Calculated properties

* Sc2InGa2N5 (space group C2/m): optB88-vdW (remark: doubtful: it includes the strain energy of another functional's geometry) formation energy per atom -1.01 eV/atom
* GaVTa (space group Imma), +1% biaxial strain in the (100) plane, other dimensions held: MACE-MPA-0 (machine-learned potential) lowest zone-center optical phonon frequency (negative if imaginary) 76.27 cm-1
* InGaBAlSb$_{4}$ (space group Pm): BLYP density of states N(E) averaged over approximately E$_{F}$ ± 0.2 eV 0.060 states/eV per atom
* CoRh$_{4}$ (space group C2/m): PET-OMat-S (machine-learned potential) atomic volume 13.5 Å^3/atom
* Ga$_{3}$Ir$_{4}$Ge (space group P4/mmm), on the lattice of Co4Ga3Ge: SevenNet-l3i5 (machine-learned potential) lowest zone-center optical phonon frequency (negative if imaginary) 47.54 cm-1
* AlSc$_{6}$N$_{7}$ (space group Immm), -1.6% biaxial strain in the (001) plane: DFT-HSE06 atomic volume 10.6 Å^3/atom
* GaAl3Sb4 (space group Pmm2): DFT-r2SCAN Γ-point frequency of the computational cell's topmost phonon branch 335.0 cm-1
* ordered Ge$_{0.625}$Si$_{0.375}$ (space group Cm), +1% biaxial strain in the (010) plane: DFT-r2SCAN (remark: without LO-TO splitting) highest Γ-point phonon frequency 404 cm-1
* TaRb$_{3}$S$_{2}$Se$_{2}$ (space group Fmm2): DFT-r2SCAN cell parameter a 10.41 Å, lattice constant b 12.66 Å, lattice constant c 8.455 Å, density 3.930 g/cm³, average nearest-neighbor distance ⟨d$_{NN}$⟩ 2.702 Å
* CaNbP (space group P4/nmm), on the lattice of CaZrP: DFT-r2SCAN average nearest-neighbor distance ⟨d$_{NN}$⟩ 2.812 Å, ⟨d⟩ from the Nb site to its 8 NNs 2.803 Å
* ordered Mg$_{0.75}$Zn$_{0.25}$S$_{0.75}$Te$_{0.25}$ (space group Pm): DFT (LDA) m$_{e}$* 0.21 m_e
* Zn$_{2}$Ni$_{3}$Cr (space group P4/mmm), on the lattice of MoNi3Zn2: DFT-r2SCAN (remark: without LO-TO splitting) highest Γ-point phonon frequency 256 cm-1
* In$_{2}$CaS$_{4}$ (space group Cccm), on the lattice of CaGa2S4: DD-RSH-CAM computed band gap E$_{g}$ 3.49 eV [observed: unstrained In2CaS4 (Fd-3m): optical gap 2.03 eV (powder, direct, hydrothermal microspheres, UV-Vis DRS Tauc plot)]
* AuCuIn2Te4 (space group I-42m): DFT-PBEsol formation energy per atom -0.19 eV/atom
* CoRh$_{3}$Ca$_{2}$ (space group R$\bar{3}$m): PET-OMat-S (machine-learned potential) lowest zone-center optical phonon frequency (negative if imaginary) 86.65 cm-1
* Ir3Li (space group P4/mmm): DFT-r2SCAN atomic volume 13.8 Å^3/atom [observed: Ir3Li (Imm2): volume 13.57 Å³/atom (diffraction)]